Computed values

According to r2SCAN+rVV10, Ba₄OCl₆ (barium oxide chloride) [P6₃mc] has an average volume per atom of 29.3 Å³ per atom. In the lab, Ba4OCl6 (P63mc) shows a volume of 29.31 Å³/atom (diffraction).

At the r2SCAN+rVV10 level, Bi2AsS2 [C2/m] shows an average volume per atom of 25.7 Å³ per atom.

According to r²SCAN, Zn2SiS4 [I-42m] has an average volume per atom of 20.7 Å³ per atom.

According to r²SCAN, K4SrU3O12 [Im-3m] has an average volume per atom of 16.5 Å³ per atom. When it is measured, the volume is 16.23 Å³/atom (diffraction).

According to r2SCAN+U, MnSn₂NbO₈ [Cmmm] has an average volume per atom of 11.6 Å³ per atom.

According to r²SCAN, B1 indium(III) arsenide has an average volume per atom of 23.0 Å³ per atom. In experiments on InAs (F-43m), the volume is 27.79 Å³/atom (diffraction).

According to r²SCAN, La3MoN5 [I4/mcm] has an average volume per atom of 15.7 Å³ per atom.

According to r2SCAN+U, Sr₄CoRe₂O₁₂ [R3̄m] has an average volume per atom of 12.5 Å³ per atom.

At the r²SCAN level, RbAgF3 [I4/mcm] shows an average volume per atom of 16.5 Å³ per atom. When it is measured, the volume is 16.94 Å³/atom (diffraction).

At the r²SCAN level, Ba₅B₄O₁₀F₂ [C2/c] shows an average volume per atom of 15.1 Å³ per atom. Experiment gives it a volume of 15.02 Å³/atom (diffraction).

At the r²SCAN level, NbO2 [P-1] shows an average volume per atom of 12.8 Å³ per atom. In the lab, NbO2 (I41/a) shows a volume of 11.68 Å³/atom (diffraction).

At the r²SCAN level, Pb2LuAl3O8 [Pn-3m] shows an average volume per atom of 14.8 Å³ per atom. When it is measured, the volume is 14.59 Å³/atom (diffraction).